Formula, Space group, Theory, Atomic volume [Å³ per atom], measured
monoclinic AgAu3Zn6, P21/m, DFT-r2SCAN, 15.3, -
rhombohedral La4P3, R-3m, r²SCAN+rVV10, 30.7, -
tetragonal Pd4Si2Sr, P42/mnm, DFT-r2SCAN, 17.0, -
orthorhombic BaCaF5, Pmmm, DFT-r2SCAN, 14.6, -
tetragonal F2InLa2, I4/mmm, DFT-r2SCAN, 22.6, -
CoAl3, Cmcm, DFT-r2SCAN, 13.6, -
monoclinic HfTa4W, C2/m, DFT-r2SCAN, 18.2, -
orthorhombic MgS4Y2, Cmc21, DFT-r2SCAN, 21.7, -
triclinic La4O12Zr3, P-1, DFT-r2SCAN, 14.8, -
monoclinic Ni2Sc2Zn3, C2/m, DFT-r2SCAN, 15.1, -
tetragonal GaPPt5, P4/mmm, DFT-r2SCAN, 15.1, -
monoclinic Li4Se3Zn, Cc, DFT-r2SCAN, 19.9, -
NdNi4Cd, F-43m, DFT-r2SCAN, 14.7, -
orthorhombic AlEuH5, P212121, DFT-r2SCAN, 10.0, -
triclinic C17H22O5S, P1, r²SCAN+rVV10, 8.7, "volume 9.11 Å³/atom (100 K, diffraction)"
tetragonal Br5ClTiTl2, I4mm, r²SCAN+rVV10, 29.0, -
tetragonal CuRh4, I4/m, DFT-r2SCAN, 13.3, -
Cu3MnTe2S2, Cmm2, DFT-r2SCAN, 22.3, -
hexagonal GeLa2Ni3, P-6m2, DFT-r2SCAN, 20.1, -
monoclinic Au5Mn2, C2/m, DFT-r2SCAN, 16.8, volume 16.67 Å³/atom (diffraction)
Ca4Mg3, P6/mmm, DFT-r2SCAN, 33.6, -
monoclinic Na2S6Tm2U, C2/m, DFT-r2SCAN, 24.5, -
orthorhombic AgLa4OSn, Cmcm, DFT-r2SCAN, 29.0, -
monoclinic F7HfPu, P21, DFT-r2SCAN, 16.7, -